First-principles data

compound	space group	case	functional	remark	result	expt.
(0001) V$_2$InN surface	#194	-	r²SCAN	-	work function φ 4.6 eV	-
CrB-type zirconium monosilicide	-	face: (0 1 0)	r²SCAN	-	surface energy of the most stable (010) termination 2.00 J m-2; Φ_(010) (most stable termination) 3.27 eV	-
Gd$_3$Pd$_6$Al$_2$	#229	-	r²SCAN	-	shear modulus G 47 GPa; Young modulus 122 GPa	-
Pb$_8$RhGe$_7$F$_{48}$	#2	-	PBE0	-	mass density 4.73 g/cm^3; decomposition energy ΔE$_d$ (compound minus competing phases) 0 meV/atom	-
NASICON-type BaTi$_4$(PO$_4$)$_6$	-	N-on-O substitution (N$_{\mathrm{O}}$)	r2SCAN, against HSE06's band edges	-	classical barrier for nonradiative carrier capture 0.31 eV; acceptor PL peak energy 1.21 eV	-
tripotassium hexachloromolybdate (K$_3$MoCl$_6$)	#14	-	r2SCAN+U+rVV10	-	V/N 27 Å³/atom	-
Ca$_3$Hf$_2$O$_7$	#68	-	r2SCAN+rVV10	-	magnetization M 0.0 μB per atom	-
LiInS2	Pna21	-	r2SCAN+rVV10	-	V/N 23 Å³/atom	volume = 22.43 Å³/atom (diffraction)
Y$_4$C$_5$	#10	face: (0 1 2)	r²SCAN	-	contribution of {012} to the surface area of the equilibrium crystal shape (ECS) 43 %	-
Hg2GeSiP4	I-4	-	a search for surface states (r2SCAN)	a learned potential puts a cut that couldn't be used 0.10 J/m² lower	calculated extension of filled surface states into the gap from the valence band edge 0.00 eV	-
CuHg$_2$AlTe$_4$	#31	-	r2SCAN+rVV10	-	magnetization M 0.0 μB per atom	-
Ta3Ni7	P-1	(01-1) surface	r²SCAN	-	CH$_4$ adsorption energy ΔE$_{ads}$ in the molecular state from r2SCAN -0.19 eV	-